ZnMgSSe (11-20) (R3m), 6.0 Å thick layer / DFT-r2SCAN / mean distance to the nearest neighbour 2.351 Å / distance between the film's outermost nuclei 4.469 Å / shortest distance between two atoms 2.268 Å
In (Im-3m), (111) surface, 9.7 Å film / DFT-PBEsol (remark: doubtful) / density of states within about 0.2 eV of the Fermi level 0.415 states/eV per atom
L12 Co3Ta (Pm-3m) / WC / density of states within about 0.2 eV of the Fermi level 0.969 states/eV per atom / mean Fermi velocity 2.617 10⁵ m/s
MgCu4Sn (F-43m), neutral Mg-on-Sn antisite, 24-atom cell, from the pure elements / DFT-PBEsol / formation energy 0.3 eV
rhombohedral molybdenum diboride, B-site O (O_B) (site 1 of 2), 1 in every 16 substituted / SCAN / density of states within about 0.4 eV of the Fermi level 0.297 states/eV per atom
aluminum antimonide, neutral Sb vacancy (V_Sb), 32-atom host supercell / HSE06+D3(BJ) (remark: doubtful) / net spin moment of the cell 1 μB
TlSe-type thallium indium disulfide (1 0 0) (I4/mcm), 3.9 Å thick layer / HSE06@PBE / calculated band gap 2.1 eV [measured: bulk TlInS2 (layered, C2/c): band gap = 2.28 eV (fundamental absorption edge)]
Pt3Bi2S2 (I213), B substituting for S, 1 in 8 / DFT-PBE / lattice constant a 8.561 Å / mean distance from the doped site to its 3 nearest neighbours 2.030 Å / change in volume per atom -0.096 %